First-principles data

[r2SCAN+U] Y₂Mn₆O₉ in C2/m: largest local moment = 4.18 Bohr magnetons, net magnetization = 0.00 T, energy gain of the FM state over the most stable alternative spin configuration = -59 meV per magnetic atom
[r2SCAN] NpF₄ in Pm3̄m (remark: the magnetic order is undecided): largest local moment = 2.63 Bohr magnetons, net magnetization = 0.14 T, energy gain of the FM state over the most stable alternative spin configuration = -1 meV per magnetic atom
[PBE] LiMg2MnO4 in C2/m: largest local moment = 3.35 Bohr magnetons, net magnetization = 0.63 T, absolute spin polarisation at the Fermi level = 100 %, energy gain of the FM state over the most stable alternative spin configuration = 77 meV per magnetic atom
[r2SCAN+U] Co₂OF₃ in Imma: largest local moment = 2.81 Bohr magnetons, net magnetization = 0.18 T, energy gain of the FM state over the most stable alternative spin configuration = -107 meV per magnetic atom
[r2SCAN+U] NaNiGaF₆ in P3̄1c (remark: the magnetic order is undecided): largest local moment = 1.75 Bohr magnetons, net magnetization = 0.21 T, energy gain of the FM state over the most stable alternative spin configuration = 0.0 meV per magnetic atom
[r2SCAN+U] VWO4 in Cmmm: largest local moment = 1.55 Bohr magnetons, net magnetization = 0.53 T, energy gain of the FM state over the most stable alternative spin configuration = 2 meV per magnetic atom
[r2SCAN+U] Mn₅VO₈ in Cm (remark: the magnetic order is undecided): largest local moment = 4.02 Bohr magnetons, net magnetization = 0.00 T, absolute spin polarisation at the Fermi level = 0.0 %, energy gain of the FM state over the most stable alternative spin configuration = -12.1 meV per magnetic atom
[r2SCAN+rVV10] Ba2GdCl7 in P21/c (remark: the magnetic order is undecided): largest local moment = 6.96 Bohr magnetons, net magnetization = 0.29 T, energy gain of the FM state over the most stable alternative spin configuration = 0.0 meV per magnetic atom
[r2SCAN] KNaMnS₆ in R3: largest local moment = 2.79 Bohr magnetons, net magnetization = 0.00 T, energy gain of the FM state over the most stable alternative spin configuration = -61 meV per magnetic atom
[r2SCAN] YbMn₂Sb₂ in P3̄m1: largest local moment = 4.21 Bohr magnetons, net magnetization = 0.00 T, absolute spin polarisation at the Fermi level = 0.0 %, energy gain of the FM state over the most stable alternative spin configuration = -218 meV per magnetic atom [experiment: ordered moment 3.6 μB (for Mn, give or take 0.1, by neutron diffraction)]
[B3LYP] Li₃Ni₂O₂F₃ in I4/mmm: largest local moment = 1.65 Bohr magnetons, net magnetization = 0.00 T, energy gain of the FM state over the most stable alternative spin configuration = -86 meV per magnetic atom
[HSE06] NaMnMoN₃ in Cc: largest local moment = 3.93 Bohr magnetons, net magnetization = 0.00 T, energy gain of the FM state over the most stable alternative spin configuration = -64 meV per magnetic atom
[r2SCAN] Mn₂Ge in I4/mmm: largest local moment = 3.78 Bohr magnetons, net magnetization = 0.72 T, absolute spin polarisation at the Fermi level = 5 %, energy gain of the FM state over the most stable alternative spin configuration = -43.3 meV per magnetic atom
[r2SCAN+U] perovskite FeTiO₃ in Pnma: largest local moment = 3.45 Bohr magnetons, net magnetization = 0.00 T, energy gain of the FM state over the most stable alternative spin configuration = -17 meV per magnetic atom [experiment: FeTiO3 (R-3): ordered moment 4 μB (for Fe, approximate, neutron diffraction)]
[r2SCAN+U] Mn5O6 in C2 (remark: the magnetic order is undecided): largest local moment = 4.16 Bohr magnetons, net magnetization = 1.21 T, energy gain of the FM state over the most stable alternative spin configuration = -29 meV per magnetic atom
[r2SCAN+rVV10] Cs₃Fe₂Cl₉ in P3̄m1: largest local moment = 3.88 Bohr magnetons, net magnetization = 0.00 T, energy gain of the FM state over the most stable alternative spin configuration = -80 meV per magnetic atom [experiment: Cs3Fe2Cl9 (hexagonal, P63/mmc): ordered moment 4.23 μB (for Fe, 1.6 K, powder neutron diffraction)]